DFT results

Formula	Space group	Case	Method	Remark	Highest phonon wavenumber at q = 0 (without LO–TO splitting) [cm-1]	observed
HfTeSe2S2	P-1	-	rVV10	without LO-TO splitting	283	-
NiPd5	P4/mmm	-	EAM (force field)	without LO-TO splitting	236	-
Nb6IrPd	I4/mmm	-	PET-OMat-S (machine-learned potential)	without LO-TO splitting	230	-
Al2PbBr6	R3	on the lattice of Ga2PbBr6	HSE06+D3	without LO-TO splitting	483	-
InGaB2P4	Amm2	-	PBEsol	without LO-TO splitting	659	-
Ta2Si	I4/mcm	uniaxially strained by +1.2% along [100]	PBEsol	without LO-TO splitting	441	-
Al5N2P3	R3m	-	PBEsol	without LO-TO splitting	697	-
In2BaTeSe3	C2	-2% isotropic strain within the (100) plane	PBEsol	without LO-TO splitting	227	-
Sr2RuGa	R3m	-1.5% biaxial strain in the (0001) plane	PET-MAD-S 1.6 (machine-learned potential)	without LO-TO splitting	255	-
InAu2Hf	Fm-3m	-	vdW-DF2	without LO-TO splitting	104	-
cadmoselite (CdSe)	-	+2% (10-10) biaxial strain, out-of-plane dimension fixed	PBEsol	without LO-TO splitting	171	-
Ti4MoWC4	Pm	-	PBEsol	without LO-TO splitting	709	-
gamma-Mg2SiO4	-	+2% isotropic strain within the (110) plane	r2SCAN+D4	without LO-TO splitting	817	unstrained Mg2SiO4 (spinel, Fd-3m): highest zone-centre phonon 837 cm⁻¹ (powder, micro-Raman)
Hg6CdTe7	R3m	-	PBEsol	without LO-TO splitting	149	-
Tl4SbAsBi2	I-4	-	MACE-MPA-0 (machine-learned potential)	without LO-TO splitting	145	-
Be5CdS4Te2	P3m1	-	r2SCAN	without LO-TO splitting	627	-